Calculated properties

formula, space group, system, functional, remark, mean atomic volume [Å^3/atom], experiment
tetragonal AlBeGaTe4, I-4, -0.8% (001) biaxial strain, r²SCAN, -, 28.8, -
rhombohedral ordered Ga0.8Al0.2As0.6Sb0.4, R3m, +1.2% (10-10) biaxial strain, r²SCAN, -, 25.6, -
fcc Cu, -, +0.5% (110) biaxial strain, LDA, -, 11.0, unstrained Cu (Fm-3m): volume 11.81 Å³/atom (diffraction)
Ag2Sc4BiAsSe4, C222, -, PET-OMat-S (machine-learned potential), -, 29.7, -
tetragonal MoNbTiZn, P4mm, uniaxial [001] strain of -1%, N12, -, 15.7, -
monoclinic Ga2InS3Sc6, C2/m, -, MACE-MPA-0 (machine-learned potential), -, 19.9, -
In5P2AsSb2, R3m, -, PBEsol, -, 29.5, -
tetragonal Cu4ScY3, P4/mmm, -, r²SCAN+SOC, -, 19.8, -
orthorhombic AuCl2Rb3, Immm, -, HSE06, -, 39.6, -
tetragonal AlBP2, P-4m2, -, PBEsol, -, 15.7, -
hexagonal Ag2TeY2, P-6m2, -, HSE06, -, 26.7, -
rhombohedral ordered Hg0.4Zn0.6S0.2Te0.8, R3m, -, PET-MAD-S 1.6 (machine-learned potential), -, 29.3, -
triclinic ordered HfS2Br1.5Cl0.5, P1, -, r²SCAN+D3(BJ), -, 25.4, -
orthorhombic Ga3N2P, Cmc21, -, HSE06, -, 13.9, -
tetragonal SnSr4Te5, I4/mmm, uniaxial [001] strain of -1.5%, MACE-MPA-0 (machine-learned potential), -, 36.6, -
Ru3Ge2, P-3m1, -, GAM, -, 15.1, -
orthorhombic ordered Cd0.5Hg0.25Zn0.25Se0.75S0.25, Pmm2, -, Stillinger-Weber (force field), -, 25.7, -
RbF2, I4/mmm, +3% uniaxial strain along [100], MS-PBEl, -, 21.8, -
CoNi2Ga, P4/mmm, -2% uniaxial strain along [001], HSE06, doubtful, 11.7, -
monoclinic CuNb, P2/m, -, r²SCAN, -, 14.8, -
orthorhombic ordered Mg0.6Cd0.4O, Immm, -, r²SCAN, -, 10.9, -
hexagonal GaGeLa, P6/mmm, -, MACE-MPA-0 (machine-learned potential), -, 24.1, -
CsPbI3, R-3c, -, PBEsol, -, 47.2, "CsPbI3 (Pnma): volume 47.46 Å³/atom (295 K, diffraction)"
Cu2Te2S, C2/m, +1.5% biaxial strain in the (001) plane, r²SCAN, -, 22.8, -
rhombohedral KLaSTe, R3m, -, N12, -, 32.9, -
AgCNSe, Pnnm, -, HSE06, -, 24.2, -
Au2CuSb2Sn, R3m, -, PBEsol, -, 22.7, -
Ca2Li3, P-3m1, -, PBEsol, -, 30.1, -
Li5Pd, P-62m, -, HSE06, -, 16.2, -
monoclinic Au2BiIn, Pm, at 8 GPa, HSEsol, doubtful: it relaxed to a cell whose proportions differ from the given one's by over 8%, 20.5, -
monoclinic Au3Ba2O6Sr, C2/m, -, HSE06, -, 22.2, -
orthorhombic Al2As2InP, Imm2, at 0.5 GPa, GFN1-xTB (tight binding), -, 22.7, -